Computed values

Ga₄Na in #139, -0.5% strain applied along the [001] axis / AM05 / V/N 19.8 Å³/atom [expt.: unstrained Ga4Na (I4/mmm): volume = 19.96 Å³/atom (diffraction)]
LiNaTe₂ in #194, (0001) plane strained biaxially by +1.5% / DFT-PBEsol / V/N 28.1 Å³/atom